{"compound": "perovskite YRuO3", "method": "DFT-r2SCAN", "volume [Å³ per atom]": 11.4}
{"compound": "HfTi3Cu2", "space_group": "P4mm", "method": "MACE-MPA-0 (machine-learned potential)", "remark": "without LO-TO splitting", "highest zone-center phonon frequency [cm⁻¹]": 273}
{"compound": "CsCl-type FeAl", "system": "Hg_Al, 12.5% Hg", "method": "PBEsol+DMFT", "largest lasting moment of a d shell in the paramagnet [μB]": 0.940, "largest instantaneous moment of a d shell [μB]": 1.906}
{"compound": "CsRbHgF6", "space_group": "P3m1", "system": "neutral Cs_i, 27-atom cell", "method": "DFT-r2SCAN", "largest shift of a host atom [Å]": 0.714}
{"compound": "Hf2V3Fe", "space_group": "P63/mmc", "system": "(10-10) surface, 4.4 Å film", "method": "DFT-HSE06", "calculated band gap [eV]": 0.00}
{"compound": "Nb3WMo2 (100)", "space_group": "Cmmm", "system": "6.8 Å film", "method": "HSEsol", "density of states within about 0.2 eV of the Fermi level [states/eV per atom]": 0.873}
{"compound": "Sc2NiIn2Sn4", "space_group": "Cmmm", "system": "(100) surface, 4.2 Å film", "method": "DFT-PBEsol", "calculated band gap [eV]": 0.00}
{"compound": "Al4CS4", "space_group": "Cmc2_1", "method": "DFT-r2SCAN", "formation energy [eV per atom]": -0.95}
{"compound": "CoGe (100)", "space_group": "Pnma", "system": "13.4 Å film", "method": "r2SCAN+rVV10", "remark": "doubtful: the cells may be in different spin or electronic states, so their differences needn't come from the stated change", "net magnetic moment [μB per atom]": 0.50}
{"compound": "Sn2Ge3Si", "space_group": "Cm", "method": "DFT-HSE06", "calculated band gap [eV]": 0.45}
{"compound": "Ca2SnGeSe4", "space_group": "P2/m", "system": "neutral Li_i, 32-atom cell", "method": "DFT-HSE06", "calculated widest gap near the Fermi level [eV]": 1.530, "calculated gap between filled and empty levels [eV]": 0.000}
{"compound": "BaVSn2F8 (010)", "space_group": "P-1", "system": "5.5 Å film", "method": "DFT-r2SCAN", "surface energy [J/m²]": 0.26}
{"compound": "Fe4ZnGa", "space_group": "C2/m", "system": "(110) surface, 14.0 Å film", "method": "DFT-r2SCAN", "remark": "doubtful: the result may have an error that comes from the set-up or the analysis", "largest spin moment on one atom [μB]": 2.944}
{"compound": "V6Mo", "system": "(100) film, about 9 Å thick ({332} on the underlying cubic axes), with Nb for the outermost V", "method": "DFT-PBEsol", "calculated band gap [eV]": 0.00}
{"compound": "LaNiSiN", "space_group": "P4/nmm", "method": "PBEsol+DMFT", "largest lasting moment of a d shell in the paramagnet [μB]": 0.068, "largest instantaneous moment of a d shell [μB]": 0.985}
{"compound": "CuSnBi", "space_group": "F-43m", "system": "neutral Bi_Sn, 24-atom cell, from the pure elements", "method": "DFT-HSE06", "remark": "doubtful: it includes the strain energy of another functional's geometry", "formation energy [eV]": 0.14}
{"compound": "LaPdSi (11-20)", "space_group": "P6_3/mmc", "system": "8.4 Å film", "method": "MS-PBEl", "remark": "doubtful: it includes the strain energy of another functional's geometry", "surface energy [J/m²]": 1.28}
{"compound": "MnFe6CoB4", "space_group": "Cmm2", "method": "DFT-PBEsol", "density of states within about 0.4 eV of the Fermi level [states/eV per atom]": 0.944, "spin polarisation near the Fermi level [%]": 3.53, "largest spin moment on one atom [μB]": 1.838}
{"compound": "Co8P8Te5Se3", "space_group": "P1", "method": "SOGGA", "energy of mixing from CoPSe and CoPTe in the Pbca structure [meV/atom]": 19.98}
{"compound": "Mo2Ru3Co", "space_group": "Cm", "method": "DFT-r2SCAN", "net magnetic moment [μB per atom]": 0.26}
{"compound": "Al3B3P4As2", "space_group": "P3m1", "system": "neutral V_As (4-fold site), 48-atom cell", "method": "PBEsol+D3(BJ)", "remark": "doubtful: the moment doesn't fit the electron count, so bands are partly filled on this k-mesh", "calculated gap between filled and empty levels [eV]": 0.000}
{"compound": "Hf3Zr3CoIn2", "space_group": "P-62m", "method": "DFT-PBEsol", "density of states within about 0.4 eV of the Fermi level [states/eV per atom]": 1.036}
{"compound": "Zr3Ir2RhAl3", "space_group": "P31m", "method": "DFT-r2SCAN", "density of states within about 0.4 eV of the Fermi level [states/eV per atom]": 0.536}
{"compound": "Ca4AsS2Cl", "space_group": "I4/mmm", "method": "B3PW91", "calculated widest gap near the Fermi level [eV]": 2.625, "calculated gap between filled and empty levels [eV]": 2.625}
{"compound": "PdAu3In2 (100)", "space_group": "C2/m", "system": "11.9 Å film", "method": "DFT-HSE06", "density of states within about 0.2 eV of the Fermi level [states/eV per atom]": 0.247}
{"compound": "Pd6AuSn", "space_group": "P-6m2", "method": "MS2", "remark": "doubtful: it includes the strain energy of another functional's geometry", "formation energy [eV per atom]": -0.29}
{"compound": "BaSi2", "space_group": "P4_332", "method": "DFT-PBEsol", "formation energy [eV per atom]": -0.43, "measured": "BaSi2 (Pnma): formation enthalpy -140 kJ/mol (powder, Knudsen effusion vapour pressures)"}
{"compound": "YAg6Al4", "space_group": "P-6m2", "system": "Au_Ag (11-fold site), 1 in 18", "method": "DFT-HSE06", "substitution energy [eV]": -0.73}
{"compound": "TaCoAl2 (110)", "space_group": "P4/mmm", "system": "12.0 Å film", "method": "DFT-PBEsol", "net magnetic moment [μB per atom]": 0.07}
{"compound": "Ti2CrCoPt2Al2", "space_group": "P-4m2", "system": "Mn_Pt (site 1 of 2), 1 in 8", "method": "DFT-r2SCAN", "substitution energy [eV]": 2.16}
{"compound": "Ga4BAs3Sb2 (11-20)", "space_group": "R3m", "system": "6.0 Å film", "method": "vdW-DF3-opt2", "remark": "doubtful: it includes the strain energy of another functional's geometry", "surface energy [J/m²]": 0.72}
{"compound": "AuCuGa2O4 (11-20)", "space_group": "P-6m2", "system": "6.0 Å film", "method": "MACE-MPA-0+D3(BJ) (machine-learned potential)", "surface energy [J/m²]": 1.17}